DFT results

When O<sub>3</sub>Rb<sub>2</sub>Te (C2/m, no. 12) (+1% biaxial strain in the (010) plane) is calculated with DFT (PBEsol), the average volume per atom is 23.4 A^3/atom. When unstrained O3Rb2Te (C2/m) is measured, the volume is 22.73 Å³/atom (diffraction).

When KW2O4 (Fd-3m) (at 3 GPa) is calculated with PET-OMat-S (machine-learned potential), the average volume per atom is 15.1 A^3/atom.